Computed values

r2SCAN+SOC predicts that AlHg3La (space group No. 107) (+1% biaxial strain in the (001) plane) has a volume of 24.0 Å³/atom.

DFT-PBEsol gives BaKP (space group No. 216) a volume of 35.6 Å³/atom.

SCAN+rVV10 predicts that SnPb4S3Se2 (space group No. 44) (-3% biaxial strain in the (100) plane) has a volume of 26.0 Å³/atom.

PET-OMat-S (machine-learned potential) gives LaHfRh2 (space group P4/mmm) a volume of 20.1 Å³/atom.

DFT (LDA) predicts that TiPdGe (space group Pnma) has a volume of 14.8 Å³/atom. When TiPdGe (P-62m) is measured, the volume is 15.52 Å³/atom (293 K, diffraction).

mBEEF predicts that InCuPd2 (space group No. 139) has a volume of 15.1 Å³/atom.

DFT (LDA) gives Hf2O (space group P-3m1) a volume of 14.4 Å³/atom.

DFT-r2SCAN gives AlMnV (space group No. 107) a volume of 12.6 Å³/atom.

DFT (LDA) gives Cu3Rh (space group No. 65) a volume of 11.7 Å³/atom.

DFT-PBEsol gives InTi3Ag2 (space group P4/mmm) a volume of 17.1 Å³/atom.

DFT-HSE06 gives Ba2HfO4 (space group Pbam) a volume of 16.8 Å³/atom.

WC predicts that CuAlO2 (space group R-3m) has a volume of 9.2 Å³/atom. In experiments on it, the volume is 10.04 Å³/atom (diffraction).

AM05 predicts that Y2Sr2O5 (space group No. 12) has a volume of 15.9 Å³/atom.

BEEF-vdW gives GaBNSb (space group No. 26) a volume of 17.7 Å³/atom.

r2SCAN-L predicts that CaCs2ClI3 (space group No. 71) has a volume of 45.6 Å³/atom.

HISS+SOC predicts that BiRb2CsF6 (space group No. 146) has a volume of 23.6 Å³/atom.

DFT-HSE06 predicts that Cr3MnW2 (space group No. 38) has a volume of 12.7 Å³/atom.

PET-OMAD-S (machine-learned potential) gives InB3N3As (space group No. 156) a volume of 12.4 Å³/atom.

DFT-r2SCAN predicts that CdZnMgSe2Te (space group No. 1) has a volume of 27.9 Å³/atom.

DFT-r2SCAN predicts that InCdZnPN4 (space group No. 7) has a volume of 12.4 Å³/atom.

SOGGA11 predicts that Ge2C (space group No. 119) has a volume of 14.9 Å³/atom.

DFT-PBEsol gives monoclinic Cu2GeS3 (space group No. 9) (+1.6% uniaxial strain along [001]) a volume of 18.0 Å³/atom.

DFT (LDA) gives ordered PbGe0.25Sn0.75 (space group No. 35) a volume of 35.5 Å³/atom.

DFT-HSE06 predicts that MoNbSi2C4 (space group No. 156) (at 4 GPa) has a volume of 11.6 Å³/atom.

SevenNet-0 (machine-learned potential) predicts that Ta2O5 (space group C2/m) (remark: doubtful: it relaxed to a cell whose proportions differ from the given one's by over 8%) has a volume of 18.9 Å³/atom. In the lab, Ta2O5 (Pmmm) shows a volume of 12.73 Å³/atom (diffraction).

MACE-MPA-0 (machine-learned potential) predicts that CuAu2Pt3 (space group No. 164) has a volume of 15.8 Å³/atom.

LAK gives HfZrAu2 (space group P4mm) a volume of 20.5 Å³/atom.

optB88-vdW predicts that VWTiC3 (space group No. 156) has a volume of 9.9 Å³/atom.

DFT-HSE06 gives Al7InN5AsP2 (space group No. 6) (+1% uniaxial strain along [010]) a volume of 14.5 Å³/atom.

DFT-r2SCAN predicts that Al4CuRh3 (space group No. 123) has a volume of 13.1 Å³/atom.

SOGGA11 gives Ga4P3As (space group P-43m) a volume of 20.9 Å³/atom.

DFT-HSE06 predicts that AuRuOsSc3 (space group No. 139) has a volume of 17.2 Å³/atom.